barium tantalum niobium oxide BaTaNbO6 (space group Cm, No. 8), +1.5% uniaxial deformation along [001], cell otherwise fixed
functional: r2SCAN meta-GGA
remark: without LO-TO splitting
highest-frequency Γ mode without LO–TO splitting: 846 1/cm

Ba3Mg3Sb2AsH3 (space group R3, No. 146)
functional: vdW-DF-C09
remark: without LO-TO splitting
highest-frequency Γ mode without LO–TO splitting: 961 1/cm

PtTe2 (space group P-3m1), -1% uniaxial strain along [11-20]
functional: DFT-LDA
remark: without LO-TO splitting
highest-frequency Γ mode without LO–TO splitting: 174 1/cm

Mo3WS12 (space group P1)
functional: r2SCAN meta-GGA
remark: without LO-TO splitting
highest-frequency Γ mode without LO–TO splitting: 565 1/cm

AlBNP (space group Pmm2, No. 25), (010) plane strained biaxially by -3%
functional: CHGNet 0.3.0 (machine-learned potential)
remark: doubtful: it relaxed to a cell whose proportions differ from the given one's by over 8%; without LO-TO splitting
highest-frequency Γ mode without LO–TO splitting: 708 1/cm

Ti3Zn2Ga intermetallic (space group P4/mmm, No. 123)
functional: r2SCAN meta-GGA
remark: without LO-TO splitting
highest-frequency Γ mode without LO–TO splitting: 260 1/cm

diplatinum silicide (space group Immm, No. 71), same cell size and shape as Cu2Si
functional: r2SCAN meta-GGA
remark: without LO-TO splitting
highest-frequency Γ mode without LO–TO splitting: 362 1/cm

wurtzite cadmium sulphide (space group P63mc, No. 186)
functional: r2SCAN meta-GGA
remark: without LO-TO splitting
highest-frequency Γ mode without LO–TO splitting: 297 1/cm
expt.: CdS (F-43m): highest zone-centre phonon 246 cm⁻¹ (film, 4.1 nm, 100 K, in situ resonant Raman)